| Compound | Symmetry | System | Method | Remark | Result | experimental value |
|---|---|---|---|---|---|---|
| trigonal ordered In₀.₅Ga₀.₅P | P3m1 | -3% uniaxial strain along [1-100] | HSE06@PBE | - | theoretical band gap 1.21 eV | In0.5Ga0.5P (phase not stated): band gap 1.83 eV (p-type) |
| VReS₄ | - | two-dimensional (2D) nanosheet, on the lattice of MoReS4 | PBEsol | - | ionization potential 5.64 eV | - |
| Sr2MgWO6 | I4/m | -2% biaxial strain in the (001) plane | PET-OMAD-S (machine-learned potential) | - | energy relative to the unstrained cell 7.700 meV/atom; mean in-plane stress, positive in tension -5.140 GPa | - |
| CrCl₃ | - | two-dimensional (2D) nanosheet | HSEsol | - | theoretical band gap 3.92 eV | - |
| tetragonal Hf₄Ni₃As₆P₂ | P4̄m2 | - | PBE | - | lattice constant a 3.748 Å; lattice constant c 17.56 Å | - |
| orthorhombic BaFeSiO₄ | Pnma | - | PBE+U | - | lattice constant a 11.83 Å; lattice constant b 7.242 Å; lattice constant c 4.930 Å | - |
| rhombohedral Ta₂MoCo₉ | R3m | +0.8% biaxial strain in the (0001) plane | LDA | - | volume 11.2 Å³/atom | - |
| cubic Li₂NiIn | F4̄3m | - | PBEsol | without LO-TO splitting | highest zone-center phonon 414 cm-1 | - |
| monoclinic ordered MgBr₀.₅Cl₁.₅ | Cm | - | HSE06@PBE | - | theoretical band gap 6.17 eV | - |
| tetragonal ordered In₀.₅Ga₀.₅N | P4̄m2 | -3% biaxial strain in the (001) plane | GW (G0W0 from PBE) | - | theoretical smallest direct gap 0.713 eV | In0.5Ga0.5N (alloy, wurtzite, P63mc): band gap 1.75 eV (film, 295 K, optical absorption) |
| GaTe | - | sheet | r²SCAN | - | electron affinity 3.41 eV | - |
| orthorhombic FeCoPt₂ | Pmmm | - | EAM (force field) | - | lowest optical phonon at the zone centre (negative if imaginary) 70.32 cm⁻¹ | - |
| tetragonal Fe₅Cu₄Pt | P4/mmm | - | PBEsol | - | theoretical band gap 0.00 eV | - |
| tetragonal NiCu₄Zn₅ | P4/mmm | +0.8% biaxial strain in the (001) plane | PET-OMat-S (machine-learned potential) | - | volume 12.8 Å³/atom | - |
| cubic V₄CN₃ | Pm3̄m | - | LDA | - | density of states within about 0.2 eV of the Fermi level 0.772 states/eV per atom | - |
| palmierite-type Sr₃V₂O₈ | - | +2.4% uniaxial strain along [0001] | MACE-MPA-0 (machine-learned potential) | - | volume 14.8 Å³/atom | unstrained Sr3V2O8 (R-3m): volume 14.10 Å³/atom (diffraction) |
| hexagonal Li₂MgPb | P6₃/mmc | - | PET-OMat-S (machine-learned potential) | - | lowest optical phonon at the zone centre (negative if imaginary) -66.75 cm⁻¹ | - |
| monoclinic In₂GaAlSe₆ | Cm | - | SevenNet-0 (machine-learned potential) | - | formation energy -0.55 eV/atom | - |
| tetragonal perovskite BaTiO₃ | - | -1% biaxial strain in the (001) plane | rigid-ion Morse (force field) | doubtful; without LO-TO splitting | highest zone-center phonon 655 cm-1 | unstrained BaTiO3 (P4mm): highest zone-centre phonon 515 cm⁻¹ (single crystal, Raman) |
| C15 ZrFe₂ | - | - | RPBE | - | density of states within about 0.2 eV of the Fermi level 0.744 states/eV per atom; spin polarisation near the Fermi level -16.42 %; largest spin moment on one atom 1.857 μB | ordered moment 2.11 μB (single crystal, for Fe, 4.2 K, polarized and unpolarized neutron diffraction) |
| cubic LaFeO₃ | Pm3̄m | - | PBEsol | - | lattice constant a 3.807 Å; density 7.303 g/cm³; mean distance to the nearest neighbour 2.061 Å; shortest distance from Fe to its first shell of neighbours 1.904 Å; longest distance from Fe to its first shell of neighbours 1.904 Å | LaFeO3 (orthorhombic, Pnma): density 6.63 g/cm³ |
| monoclinic In₃Ga₃S₂Se₄ | Cm | -2.25% biaxial strain in the (001) plane | PBE+D3(BJ) | - | lattice constant a 15.95 Å; lattice constant b 3.753 Å; lattice constant c 11.91 Å; density 5.198 g/cm³; mean distance to the nearest neighbour 2.496 Å; shortest distance from Se to its first shell of neighbours 2.481 Å | - |
| 2H-Si₀.₅Ge₀.₅ | - | - | Tersoff (force field) | - | energy relative to the Pm structure 0.67 meV/atom | - |
| β-Ag2Te | P21/c | - | LDA | - | volume 21.5 Å³/atom | volume 22.56 Å³/atom (297 K, diffraction) |